Calculated properties

Q: What does DFT-r2SCAN give for manganese rhodium phosphide (MnRhP) (P-62m)?
A: The largest atomic moment is 3.66 μB, the magnetisation is 0.00 T, the size of the spin polarisation at Fermi level is 0.0 % and the lead of parallel spins over the best other order is -8 meV per magnetic atom.
In the lab, it shows a saturation moment per atom of 1.067 μB (single crystal, 2 K, SQUID magnetometry).

Task: estimate the DFT-r2SCAN result for intermetallic ScCoPb (P6_3/mmc).
Answer: largest atomic moment 1.42 μB, magnetisation 0.00 T, size of the spin polarisation at Fermi level 0.0 % and lead of parallel spins over the best other order -57 meV per magnetic atom

Task: estimate the DFT-r2SCAN result for neptunium palladium germanide (NpPd2Ge2) (I4/mmm).
Answer: largest atomic moment 3.84 μB, magnetisation 0.00 T, size of the spin polarisation at Fermi level 0.0 % and lead of parallel spins over the best other order -18 meV per magnetic atom

Task: estimate the DFT-r2SCAN result for lanthanum rhodium telluride (LaRh2Te2) (I4/mmm).
Answer: largest atomic moment 0.52 μB, magnetisation 0.00 T, size of the spin polarisation at Fermi level 0.0 % and lead of parallel spins over the best other order -11.5 meV per magnetic atom